First-principles data

- VO2 (C2/m): DFT (r2SCAN) maximum local moment m_max 0.87 μ_B, μ0M 0.38 T, magnetic energy difference ΔE = E_other − EFM (lowest-energy other order) 13 meV per magnetic atom
- NiAs-type MnO (P6₃/mmc): r2SCAN+U maximum local moment m_max 4.23 μ_B, μ0M 0.00 T, magnetic energy difference ΔE = E_other − EFM (lowest-energy other order) -130 meV per magnetic atom; vs expt.: MnO (Fm-3m): ordered moment = 4.61 μB (for Mn, at 2 K, by neutron diffraction, on a powder)
- iron chromium oxide (FeCrO₃) (R3c): r2SCAN+U maximum local moment m_max 3.89 μ_B, μ0M 0.00 T, magnetic energy difference ΔE = E_other − EFM (lowest-energy other order) -140 meV per magnetic atom
- Lu₅Co₃ intermetallic (P4/ncc): DFT (r2SCAN) maximum local moment m_max 1.01 μ_B, μ0M 0.00 T, absolute spin polarisation at the Fermi level 0.00 %, magnetic energy difference ΔE = E_other − EFM (lowest-energy other order) -22 meV per magnetic atom
- Sr₆YFe(BO₃)₆ (R3̄): r2SCAN+U (remark: the magnetic order is undecided) maximum local moment m_max 4.05 μ_B, μ0M 0.15 T, magnetic energy difference ΔE = E_other − EFM (lowest-energy other order) 0.0 meV per magnetic atom
- aluminum molybdenum fluoride (AlMoF₆) (P2₁/c): r2SCAN+U+rVV10 (remark: the magnetic order is undecided) maximum local moment m_max 1.77 μ_B, μ0M 0.36 T, magnetic energy difference ΔE = E_other − EFM (lowest-energy other order) 0.0 meV per magnetic atom
- lithium calcium nickel oxide (LiCa₃Ni₈O₁₆) (Pm): DFT (r2SCAN) maximum local moment m_max 1.25 μ_B, μ0M 0.31 T, absolute spin polarisation at the Fermi level 100 %, magnetic energy difference ΔE = E_other − EFM (lowest-energy other order) 5 meV per magnetic atom
- Na₃CaFe₂(PO₄)₃ (R3̄c): r2SCAN+U maximum local moment m_max 3.48 μ_B, μ0M 0.00 T, magnetic energy difference ΔE = E_other − EFM (lowest-energy other order) -5 meV per magnetic atom
- Na₅Mg₃SbN (P4mm): DFT (r2SCAN) maximum local moment m_max 0.07 μ_B, μ0M 0.01 T, absolute spin polarisation at the Fermi level 1 %
- LiSc3O3 (Pm-3m): DFT (r2SCAN) maximum local moment m_max 0.25 μ_B, μ0M 0.22 T, absolute spin polarisation at the Fermi level 40 %, magnetic energy difference ΔE = E_other − EFM (lowest-energy other order) 6 meV per magnetic atom
- calcium manganese aluminum fluoride (CaMnAlF₇) (P2/m): DFT (PBEsol) maximum local moment m_max 4.05 μ_B, μ0M 0.00 T, magnetic energy difference ΔE = E_other − EFM (lowest-energy other order) -10 meV per magnetic atom
- Fe₂CoNi₅ intermetallic (I4/mmm): DFT (r2SCAN) maximum local moment m_max 3.12 μ_B, μ0M 1.53 T, absolute spin polarisation at the Fermi level 33 %, magnetic energy difference ΔE = E_other − EFM (lowest-energy other order) 119 meV per magnetic atom